Calculated properties

We ran LAK on Ba3Bi2TeO9 [P-3c1, trigonal] and found that its average volume per atom is 17.0 Å³/atom. In the lab, Ba3Bi2TeO9 (P-3c1) shows a volume of 16.41 Å³/atom (diffraction).

We ran PBE on CaB4O7 [P21/c] and found that its average volume per atom is 10.3 Å³/atom.

We ran optB86b-vdW on Ba(IO3)2·H2O [C2/c, monoclinic] and found that its average volume per atom is 14.7 Å³/atom. When it is measured, the volume is 14.91 Å³/atom (diffraction).

When Ir3Ge7-type molybdenum antimonide is calculated with vdW-DF3-opt2, the average volume per atom is 22.2 Å³/atom.

When alunite (KAl3(SO4)2(OH)6) is calculated with revPBE, the average volume per atom is 10.5 Å³/atom. In experiments on it, the volume is 9.42 Å³/atom (diffraction).

When CaMg2 [P63/mmc] is calculated with PET-OMATPES (a learned potential that was trained on r2SCAN), at its own relaxed structure and not DFT's, the average volume per atom is 28.2 Å³/atom. Experiment gives CaMg2 (P63/mmc) a volume of 28.62 Å³/atom (diffraction).

We ran r2SCAN+D3 on Ni31Si12 [P321] and found that its average volume per atom is 10.5 Å³/atom. As measured, Ni31Si12 (P321) has a volume of 11.01 Å³/atom (diffraction).

When Sr2CdGe2OS6 [P-421m, tetragonal] is calculated with rVV10, the average volume per atom is 24.6 Å³/atom.

We ran revPBE+D3 on Eu3S4 [I-43d] and found that its average volume per atom is 21.3 Å³/atom. Experiment gives it a volume of 22.14 Å³/atom (diffraction).

We ran HSEsol on orthorhombic chromium monoboride and found that its average volume per atom is 8.2 Å³/atom. As measured, CrB (Cmcm) has a volume of 8.50 Å³/atom (diffraction).

When CsYTe3O8 [R-3] is calculated with revTPSS, the average volume per atom is 17.4 Å³/atom. Experiment gives it a volume of 17.48 Å³/atom (298 K, diffraction).

When FeSi-type manganese monosilicide is calculated with r2SCAN0, the average volume per atom is 13.9 Å³/atom. Experimentally, it has a volume of 11.84 Å³/atom (diffraction).